First-principles data

orthorhombic YPt (space group Cmcm) was studied in DFT (r2SCAN), where its formation energy equals -1.34 eV/atom. In experiments on YPt (Pnma), the formation enthalpy is -208 kJ/mol (powder, direct synthesis calorimetry at 1473 K).
monoclinic Rh5AuC4 (space group C2/m) was studied in DFT (r2SCAN), where its formation energy equals 0.11 eV/atom.
Within DFT (r2SCAN), FeGa3 (space group P2/c) is found to have a formation energy of 0.05 eV/atom. Experimentally, FeGa3 (P42/mnm) has a formation enthalpy of -99.2 kJ/mol, or -0.257 eV/atom (powder, 298 K, direct synthesis calorimetry).
Within DFT (PBEsol), rhombohedral MgZnGaNbO6 (space group R3) is found to have a formation energy of -2.27 eV/atom.
Within DFT (r2SCAN), YScO3 (space group P63/mmc) is found to have a formation energy of -3.83 eV/atom.
orthorhombic GdInO2 (space group Pmmn) was studied in DFT (r2SCAN), where its formation energy equals -2.49 eV/atom.
Within DFT (r2SCAN), Sc2Sn (space group P-62m) is found to have a formation energy of -0.64 eV/atom.
trigonal Ca4SnBi4 (space group P3m1) was studied in DFT (r2SCAN), where its formation energy equals -0.80 eV/atom.
Within DFT (r2SCAN), tetragonal Ca4SiO2 (space group P4/nmm) is found to have a formation energy of -2.01 eV/atom.
ScP (space group P63/mmc) was studied in r2SCAN+rVV10, where its formation energy equals -1.45 eV/atom. Measurements on ScP (Fm-3m) find a formation enthalpy of -343 kJ/mol (298 K, Knudsen effusion at 1767-2209 K).
Within DFT (r2SCAN), BaFe4As4 (space group P4/mmm) (no spin) is found to have a formation energy of -0.10 eV/atom.
Within DFT (r2SCAN), Fe2Ni (space group I4/mmm) is found to have a formation energy of -0.02 eV/atom.
hexagonal InHf3N5 (space group P63/mmc) was studied in DFT (r2SCAN), where its formation energy equals -1.34 eV/atom.
tetragonal ScRuMoO6 (space group P-421m) was studied in DFT (r2SCAN), where its formation energy equals -2.27 eV/atom.
monoclinic HgBeSe2 (space group C2/c) was studied in r2SCAN+rVV10, where its formation energy equals -0.44 eV/atom.
hexagonal TaSi2N4 (space group P63/mmc) was studied in DFT (r2SCAN), where its formation energy equals -1.19 eV/atom.
monoclinic Al4GeC2 (space group P21) was studied in DFT (r2SCAN), where its formation energy equals 0.10 eV/atom.
Within DFT (r2SCAN), monoclinic BiNbO4 (bismuth orthoniobate) (space group P21) is found to have a formation energy of -2.16 eV/atom.
tetragonal Mn4Co3Ni (space group P4/mmm) was studied in DFT (r2SCAN), where its formation energy equals -0.11 eV/atom.
Within hybrid DFT (HSE06), cubic VO2 (vanadium(IV) oxide) (space group Fd-3m) is found to have a formation energy of -2.51 eV/atom. When VO2 (α) is measured, the formation enthalpy is -714.1 kJ/mol (298 K).
YCrNbO7 (space group P21/c) was studied in r2SCAN+rVV10, where its formation energy equals -2.74 eV/atom.
Within DFT (r2SCAN), tetragonal MnZnGa (space group P4/nmm) is found to have a formation energy of -0.05 eV/atom.
Within r2SCAN+rVV10, CuCoAuSe3 (space group P-3m1) is found to have a formation energy of -0.20 eV/atom.
Within DFT (r2SCAN), monoclinic Li5MgMn2N3S (space group Pc) is found to have a formation energy of -0.78 eV/atom.
Within DFT (r2SCAN), hexagonal Nb2Rh2B3 (space group P63/mmc) is found to have a formation energy of -0.60 eV/atom.
monoclinic ZnNi2ZrO5 (space group Pc) was studied in r2SCAN+U, where its formation energy equals -2.15 eV/atom.
Within r2SCAN+rVV10, hexagonal Hf2CO2 (space group P63/mmc) is found to have a formation energy of -2.46 eV/atom.
CoSn2O6 (space group Pbcn) was studied in r2SCAN+U+rVV10, where its formation energy equals -1.54 eV/atom.
orthorhombic YPtGe (space group Pnma) was studied in DFT (r2SCAN), where its formation energy equals -1.23 eV/atom.
Within r2SCAN+rVV10, monoclinic MnTi3Se6S2 (space group C2/m) is found to have a formation energy of -1.17 eV/atom.
Within DFT (r2SCAN), rhombohedral Nb3C3Sb (space group R3m) is found to have a formation energy of -0.19 eV/atom.
monoclinic GaSiAsO5 (space group P21/c) was studied in r2SCAN+rVV10, where its formation energy equals -2.07 eV/atom.